DFT results

r²SCAN gives Tl3AsSe3 (space group R3m) a frequency of the lowest Γ-point optical mode (negative values denote imaginary frequencies) of 18.97 cm^-1. r²SCAN predicts that TiNb3O8 (space group Immm) (at 16 GPa) has a calculated band-gap energy of 0.00 eV. GGA-PBEsol predicts that the Sc-Mo-Cr compound ScMo2Cr (space group P2/m, No. 10) (under biaxial strain of -1% in the (100) plane) has a V/N of 15.1 Å³/atom. PET-OMAD-S (machine-learned potential) gives InGa4Sb3As2 (space group R3m, No. 160) a frequency of the lowest Γ-point optical mode (negative values denote imaginary frequencies) of 28.68 cm^-1. WC predicts that FePtPdNi (space group Pmmm) (-1.2% biaxial strain in the (010) plane) has a mean density of states in a window of roughly ±0.2 eV centred on E_F of 0.874 states/eV per atom, a ⟨v_F⟩ of 3.182 10⁵ m/s, a spin polarization near the Fermi level of -53.89 % and a highest spin moment of any atom of 3.199 μB. r²SCAN gives cubic BaTiO3 (space group Pm-3m) a V/N of 12.9 Å³/atom. Experimentally, it has a volume of 13.61 Å³/atom (diffraction). GGA-PBEsol gives Ni2NBr (space group P-6m2, No. 187) (external pressure of 10 GPa) a net magnetization of 0.06 Bohr magnetons per atom. GGA-PBEsol predicts that lanthanum yttrium aluminum oxide (LaYAl2O6) (space group I-42m, No. 121) (external pressure of 4.5 GPa) has a conduction-band effective mass of 0.61 m_0. DFT-LDA predicts that Tl3Al (space group P-6m2) (at 2 GPa) has a calculated band-gap energy of 0.00 eV. WC gives a sheet of SnHfO3 an ionization energy of 5.49 eV. GGA-PBE predicts that silver (Ag) (space group P6/mmm, No. 191) has a mean density of states in a window of roughly ±0.2 eV centred on E_F of 0.268 states/eV per atom and a ⟨v_F⟩ of 13.12 10⁵ m/s. PET-OMat-S (machine-learned potential) predicts that the Au-Zn compound Au5Zn (space group R32, No. 155) has a frequency of the lowest Γ-point optical mode (negative values denote imaginary frequencies) of 34.29 cm^-1. PET-OMat-S (machine-learned potential) predicts that cobalt nickel silicide (CoNi3Si2) (space group P-3m1, No. 164) has a V/N of 10.8 Å³/atom. PET-OMat-S (machine-learned potential) gives Ir3Ni5Ge2Si6 (space group Pm, No. 6) (under biaxial strain of -1% in the (001) plane) a V/N of 13.5 Å³/atom. revPBE predicts that the Au-Ag-Sn compound Au3Ag3Sn2 (space group Pmm2, No. 25) (external pressure of 10 GPa) has a mean density of states in a window of roughly ±0.2 eV centred on E_F of 0.294 states/eV per atom. r²SCAN gives ScCN (space group C2/m, No. 12) a mass density of 3.368 g/cc, an avg. NN distance r_NN of 1.629 Å, a unit-cell parameter a of 6.148 Å, a b of 3.454 Å, a unit cell dimension c of 6.603 Å and a β angle of the conventional unit cell of 93.41 degrees. GW (G0W0@LDA) predicts that MgO (space group Fm-3m) has a calculated direct gap E_g,dir of 7.190 eV. Measurements on it find a band gap of 7.77 eV (rocksalt, 300 K). GGA-PBE predicts that HgZnSe2 (space group R3m) has a V/N of 27.5 Å³/atom. GGA-PBE predicts that zinc-blende gallium arsenide (under biaxial strain of -1% in the (001) plane) has a V/N of 23.7 Å³/atom. Measurements on unstrained GaAs (F-43m) find a volume of 22.59 Å³/atom (diffraction). GGA-PBE predicts that GaBAs2 (space group P-4m2, No. 115) has a mass density of 5.175 g/cc, an avg. NN distance r_NN of 2.236 Å, a unit-cell parameter a of 3.692 Å, a unit cell dimension c of 5.423 Å and a ⟨d⟩ from the B site to its 4 NNs of 2.175 Å. GGA-PBE predicts that the Mn-Fe-Co-Ni compound Mn2FeCo3Ni6 (space group Pmm2, No. 25) has a heat of formation of -0.05 eV per atom. MACE-MPA-0 (machine-learned potential) gives ordered Sn0.5Si0.5O2 (space group P2, No. 3) (under biaxial strain of +0.8% in the (100) plane) an elastic strain energy of 0.362 meV/atom and a ⟨σ_∥⟩ (tension positive) of 0.498 GPa. mBJ predicts that ordered Hg0.25Zn0.75S (space group P3m1, No. 156) (under biaxial strain of -1.5% in the (0001) plane) has a calculated direct gap E_g,dir of 1.926 eV. GGA-PBE predicts that W3MoGeSi7 (space group Amm2, No. 38) (under biaxial strain of +3% in the (010) plane) has a calculated band-gap energy of 0.00 eV.